Simulation summary

| compound | symmetry | case | measured | method | remark | result |
|---|---|---|---|---|---|---|
| Ti5Ni3 | P4/mmm | -2.4% biaxial strain in the (001) plane | - | MEAM (force field) | - | atomic volume 14.0 Å^3/atom |
| filled skutterudite Fe4CaSb12 | - | - | - | GGA-PBEsol | - | atomic volume 21.9 Å^3/atom |
| C16H10HgN4O2 | P-1 | - | - | LAK | doubtful: it includes the strain energy of another functional's geometry | ΔEf -0.14 eV per atom |
| L21 AlCo2Nb | - | at p = 8 GPa | AlCo2Nb (Fm-3m) at ambient pressure: ordered moment = 0.67 μB (for Co) | HSEsol | - | DOS within ~0.2 eV of EF 0.135 states/eV per atom; spin polarisation in the vicinity of the Fermi level 99.54 %; maximum site-projected spin moment 1.291 Bohr magnetons |
| Ga2Mn2Y2B | C2/m, monoclinic | (100) biaxial strain, ε = +1% | - | GGA-PBEsol | - | DOS within ~0.2 eV of EF 0.623 states/eV per atom; energy relative to the unstrained structure 2.058 meV atom⁻¹; mean biaxial stress (tension positive) 1.983 GPa |
| CaCd2AsSb | P3m1 | - | - | GGA-PBEsol | - | isotropic shear modulus μ (Hill approximation) 24.86 GPa; Hill-averaged Young's modulus 63.89 GPa; second-order elastic constant C11 91.92 GPa; second-order elastic constant C12 36.90 GPa; second-order elastic constant C13 28.51 GPa; second-order elastic constant C33 76.97 GPa |
| La2Ir3RhGe4 | P-4m2 | at 20 GPa | - | BLYP | doubtful: the k-mesh, or the interpolation on it, may be too coarse | DOS within ~0.2 eV of EF 0.530 states/eV per atom |
| ScTiGeN | P-3m1 | - | - | LDA | doubtful: it includes the strain energy of another functional's geometry | ΔEf -1.51 eV per atom |